First-principles data

Si1 Te4 Zn2 (I-4, No. 82)
functional: r²SCAN+rVV10
volume: 29.1 Å³ per atom

LiZnN (F-43m)
functional: HSE06
volume: 9.6 Å³ per atom
expt.: volume = 9.67 Å³/atom (diffraction)

La3FeBr3 (P21/m)
functional: r²SCAN+rVV10
volume: 31.5 Å³ per atom

CaIrZn3 (Pnma)
functional: r²SCAN
volume: 19.2 Å³ per atom

As1 Cd1 I1 (Cmcm, No. 63)
functional: rev-vdW-DF2
volume: 34.1 Å³ per atom

C1 Cl3 F3 Si1 (C2/m, No. 12)
functional: HSE06
volume: 29.3 Å³ per atom

BaSiO3 (P4mm)
functional: r²SCAN+rVV10
volume: 12.4 Å³ per atom

Hg4 Se6 Si1 (Cc, No. 9)
functional: r²SCAN+rVV10
volume: 26.3 Å³ per atom
expt.: volume = 25.87 Å³/atom (diffraction)

Cu7 La8 Mn1 O24 (Pm-3m, No. 221)
functional: r²SCAN+U
volume: 11.4 Å³ per atom

TlSbF6 (R-3m)
functional: r²SCAN+U
volume: 16.7 Å³ per atom

Be3 Te4 Zn1 (P-43m, No. 215)
functional: r²SCAN+rVV10
volume: 23.8 Å³ per atom

Be1 Zr36 (P-3m1, No. 164), without spin polarization
functional: r²SCAN
volume: 23.2 Å³ per atom

inverse Heusler Mn<sub>2</sub>RuSi
functional: r²SCAN
volume: 12.2 Å³ per atom

Al31 Bi16 Ni1 Sb16 (C2, No. 5)
functional: r²SCAN+rVV10
volume: 30.3 Å³ per atom

As3 In5 Se3 (Cm, No. 8)
functional: r²SCANh
volume: 29.1 Å³ per atom

Pt1 Ti1 Zn2 (Fm-3m, No. 225)
functional: r²SCAN
volume: 14.3 Å³ per atom